Simulation summary

Compound & Symmetry & Case & Theory & Remark & Result & observed \\
\hline
Cr$_5$TaN$_6$ & P$\bar{6}$m2 & +1.5% biaxial strain parallel to (0001) & PBE & - & (0001) out-of-plane strain -0.582 % & - \\
Zn$_2$Co$_{12}$Sb$_3$P$_4$ & P$\bar{6}$ & - & PBE & - & heat of formation -0.2 eV per atom & - \\
RuMnAs & P$\bar{6}$2m & at p = 3 GPa & PBE & - & magnetization M 1.3 Bohr magnetons per atom & RuMnAs (P-62m) at ambient pressure: saturation moment per atom = 1.32 μB (powder, saturation magnetization) \\
LaKSiS$_4$ & P2$_1$/m & +2.4% biaxial strain parallel to (001) & vdW-DF-C09 & - & total energy per atom referenced to zero strain 6.175 meV atom⁻¹; average in-plane stress (tensile positive) 1.637 GPa & - \\
ZrWC2 & R-3m & - & PET-MAD-S 1.6 (machine-learned potential) & - & V/N 12 A^3/atom & - \\
Sc2SeTe2 & - & sheet & PBE & - & electron affinity χ 4.9 eV & - \\
HfPtS4 & P-4m2 & - & SevenNet-0 (machine-learned potential) & - & heat of formation -0.6 eV per atom & - \\
lanthanum gallate (LaGaO$_3$) & Imma & - & HSE06 & - & computed lowest direct band-gap energy E$_{dir}$ 5.072 eV & LaGaO3 (Pnma): band gap = 4.4 eV \\
Al$_3$As$_2$Sb & I$\bar{4}$m2 & - & revTPSS & doubtful & effective mass of electrons 0.33 m_0 & - \\
In2NP & P-4m2 & - & PBEsol & - & V/N 20 A^3/atom & - \\
B11 AgTi & P4/nmm & -0.75% [100] uniaxial strain & LDA & - & mean density of states in a window of roughly ±0.2 eV centred on E$_F$ 0.469 states/eV per atom; average electron speed at the Fermi level 3.857 10⁵ m/s; total energy per atom referenced to zero strain 0.762 meV atom⁻¹; σ$_{uniaxial}$ (tensile > 0) -1.239 GPa & - \\
Au2Te2S & - & sheet & PBE+rVV10L & doubtful: it includes the strain energy of another functional's geometry & heat of formation 0.2 eV per atom & - \\
MnIn2O4 & Fd-3m & +1.5% biaxial strain in the (001) plane & HSE06 & - & computed lowest direct band-gap energy E$_{dir}$ 2.032 eV; maximum spin magnetic moment on a single atom 4.173 Bohr magnetons & - \\
NaLiC2 & Imm2 & +3% biaxial strain in the (010) plane, other dimensions held & PBE & doubtful & shortest bond length from Li to its first coordination sphere 2.287 angstrom; maximum distance from Li to its first-shell neighbors 2.287 angstrom & - \\
NbMoAl6 & P-6m2 & at 2.5 GPa & PBEsol & - & V/N 15 A^3/atom & - \\
RuTiCa$_2$O$_6$ & P4/mmm & - & PBE & - & heat of formation -2.4 eV per atom & - \\
γ-gallium selenide & - & (0001) biaxial strain, ε$_∥$ = +2%, ε$_⊥$ = 0 & r²SCAN+D3(BJ) & - & mean nearest-neighbour distance 2.458 angstrom; shortest bond length from Ga to its first coordination sphere 2.437 angstrom; maximum distance from Ga to its first-shell neighbors 2.481 angstrom & - \\
Sc2InAlN4 & R-3m & - & HSE03 & - & computed lowest direct band-gap energy E$_{dir}$ 3.187 eV & - \\
Rb$_2$TaNbO$_6$ & Pmm2, No. 25 & - & LDA & - & computed VBM–CBM gap 2.2 eV & - \\
ZrSiC2 & R3m & - & HSE06@PBE & - & computed VBM–CBM gap 1.8 eV & - \\
PdPtSi$_2$ & Pmc2$_1$ & - & PET-MAD-S 1.6 (machine-learned potential) & - & configurational energy (P21/m ordering taken as zero) 9.397 meV atom⁻¹ & - \\
Zn$_2$HgCdS$_4$ & P3m1 & -1% biaxial strain parallel to (0001) & HSE06@PBE & - & computed lowest direct band-gap energy E$_{dir}$ 1.628 eV & - \\
indium monoselenide (InSe) & - & ultrathin sheet & optB88-vdW & without LO-TO splitting & highest phonon wavenumber at q = 0 (without LO–TO splitting) 219 1/cm & - \\
orthorhombic ZrTaGe2 & Pmm2 & at a pressure of 2.5 GPa & LDA & - & mean density of states in a window of roughly ±0.2 eV centred on E$_F$ 0.484 states/eV per atom & - \\